First-principles data

PBEsol gives NbTi3N4 in Cmmm, No. 65 (lattice fixed to that of Zr3NbN4) a density of electronic states g(E) within roughly 0.2 eV on either side of the Fermi level of 0.541 states/eV per atom.

PBEsol predicts that AuAg2Bi2 in Cmce (at 1 GPa) has a cell volume per atom of 22.3 Å³/atom.

PBE+rVV10L gives a sheet of WMoS2Se2 (+3.2% biaxial strain in its plane) (remark: doubtful) an ionisation energy of 5.27 eV.

r²SCAN gives an atomically thin sheet of Zr2N2ClBr (remark: doubtful) an EA of 4.54 eV.

PBE predicts that wurtzite gallium(III) nitride in P63mc, No. 186 (+1.6% biaxial strain parallel to (10-10)) has a cell volume per atom of 12.0 Å³/atom. Experiment gives unstrained GaN (P63mc) a volume of 11.52 Å³/atom (diffraction).

rigid-ion Morse (force field) gives SnGeSi2O8 in Imm2, No. 44 (+2.4% biaxial strain in (100), no Poisson relaxation) a strain-induced change in total energy of 20.23 meV/atom and a half-trace of the in-plane stress tensor (compression negative) of 13.05 GPa.

PET-MAD-S 1.6 (machine-learned potential) gives CuZn2AlS4 in I-42m a c44 of 45.95 GPa.

rev-vdW-DF2 predicts that MoWSSe3 in P3m1, No. 156 (remark: doubtful: it includes the strain energy of another functional's geometry) has a formation energy per atom of -0.69 eV per atom.